Compound	Space group	System	Functional	Remark	Result	experiment
zirconium sulfocarbide MAX phase	-	pressure: 2.5 GPa	DFT (PBEsol)	-	(V − V0)/V0 -1.337 %	-
orthorhombic osmium sesquisilicide (Os2Si3)	No. 60	-1.5% (001) biaxial strain	PBE0@PBE	-	calculated VBM–CBM gap 1.76 eV	unstrained Os2Si3 (Pbcn): band gap 2.3 eV (direct, approximate)
monoclinic TiSnPt2S8	No. 12	-	MACE-MPA-0 (machine-learned potential)	-	atomic volume 21.3 Å3/atom	-
MgCd2ZnTe4	Pm	at 1.5 GPa	GLLB-SC	-	directionally averaged hole effective mass (harmonic mean) 0.288 mₑ	-
monoclinic ordered WS1.5Se0.5	No. 11	-	MACE-MPA-0+D3(BJ) (machine-learned potential)	-	atomic volume 18.4 Å3/atom	-
tetragonal vanadium(IV) oxide (VO2)	No. 139	(100)-plane biaxial strain: +1%, cell clamped out of plane	r2SCAN meta-GGA	-	nearest-neighbor distance averaged over all atoms 1.779 Å; shortest V–neighbor distance in the first coordination shell 1.778 Å; distance from vanadium to the furthest atom in its first coordination sphere 1.780 Å	-
cubic Co2AgSn	No. 225	-	DFT (PBE)	not the ground state	ΔEf 0.23 eV atom⁻¹	-
Ni7Au	P4/mmm	-4.5% biaxial strain in the (001) plane, other dimensions held	DFT (PBE)	-	magnetic moment 0.48 Bohr magnetons per atom	-
TiReS4	P-6m2	on the lattice of TiReSe4	DFT (PBE)	-	magnetic moment 0.02 Bohr magnetons per atom	-
RbPbBr3	Pm-3m	on the lattice of RbCdBr3	DFT-LDA	-	directionally averaged hole effective mass (harmonic mean) 0.030 mₑ	-
monoclinic Fe3Co3Pd2Ni4	No. 8	-	EAM (force field)	without LO-TO splitting	highest phonon wavenumber at q = 0 (without LO–TO splitting) 283 cm⁻¹	-
cubic TaWMoRu	No. 216	+1% (001) biaxial strain	DFT (PBEsol)	-	mass per unit volume 14.93 g cm⁻³; nearest-neighbor distance averaged over all atoms 2.728 Å; shortest Ta–neighbor distance in the first coordination shell 2.728 Å; distance from tantalum to the furthest atom in its first coordination sphere 2.728 Å; out-of-plane strain ε⊥ for the (001) orientation -0.819 %	-
TlBiS2	R-3m	-	r2SCANh	-	calculated VBM–CBM gap 1.10 eV	band gap 0.4 eV
hexagonal Ni3Pd	No. 187	-	DFT (PBE)	-	ΔEf 0.09 eV atom⁻¹	-
rhombohedral Rb3CuO2	No. 167	-	SevenNet-0 (machine-learned potential)	-	stiffness matrix element C44 3.13 GPa	-
Y2AlN3	C2/m	-	PET-OMat-S (machine-learned potential)	-	atomic volume 13.1 Å3/atom	-
4H-germanium	-	-	Tersoff (force field)	-	atomic volume 22.6 Å3/atom	Ge (Fd-3m): volume 22.64 Å³/atom (298 K, diffraction)
GeYSbTe4	-	sheet	DFT (PBE)	doubtful	electron affinity χ 3.63 eV	-
orthorhombic Ge2Si	No. 44	pressure: 8 GPa	DFT-LDA	-	lowest zone-center optical phonon frequency (negative if imaginary) 81.13 cm⁻¹	-
orthorhombic SrPbHf2O6	No. 25	-	PBE0@PBE	-	calculated Eg^dir 5.612 eV	-
caesium silver indium chloride double perovskite	No. 225	-	DFT (PBEsol)	doubtful	directionally averaged hole effective mass (harmonic mean) 0.618 mₑ	-
CuCo2S4	Fd-3m	at 10 GPa	r2SCAN meta-GGA	-	atomic volume 14.0 Å3/atom	CuCo2S4 (Fd-3m) at ambient pressure: volume 15.14 Å³/atom (diffraction)
Si3C5	P-43m	-	PBE+D3	without LO-TO splitting	highest phonon wavenumber at q = 0 (without LO–TO splitting) 898 cm⁻¹	-
MgCdZn2S4	Pm	-	PET-OMAD-S+D3(BJ) (machine-learned potential)	-	bulk elastic modulus 70 GPa	-
orthorhombic TaTiN2	No. 38	-	vdW-DF-cx	-	calculated VBM–CBM gap 0.00 eV	-
monoclinic ordered PtPdGe0.5Si0.5	No. 8	-	DFT (PBEsol)	-	a 7.239 Å; unit cell dimension b 3.934 Å; cell length c 13.35 Å; mass per unit volume 12.38 g cm⁻³; nearest-neighbor distance averaged over all atoms 2.445 Å; β (conventional cell) 96.59 degrees	-
tetragonal ordered PbZr0.5Hf0.5O3	No. 107	-	LAK	-	ΔEf -2.88 eV atom⁻¹	-
tetragonal ordered Ni3Ge0.5Si0.5	No. 123	-1.2% (001) biaxial strain	PET-OMat-S (machine-learned potential)	-	energy difference ΔE with respect to the unstrained lattice 3.114 meV atom⁻¹; ⟨σ∥⟩ (tension positive) -3.868 GPa	-
common salt (NaCl)	-	pressure: 1 GPa	GW (G0W0 from PBE)	-	calculated Eg^dir 8.272 eV	NaCl (Fm-3m) at ambient pressure: band gap 8.6 eV (298 K)
tetragonal ZnCu2	No. 139	+2% (001) biaxial strain	DFT (PBE)	without LO-TO splitting	highest phonon wavenumber at q = 0 (without LO–TO splitting) 186 cm⁻¹	-
cubic ordered ZnTe0.25Se0.75	No. 215	pressure: 2 GPa	PBEsol+D3	-	directionally averaged hole effective mass (harmonic mean) 0.196 mₑ	-
trigonal YLuAl2O6	No. 164	-	mBJ	-	calculated Eg^dir 5.803 eV	-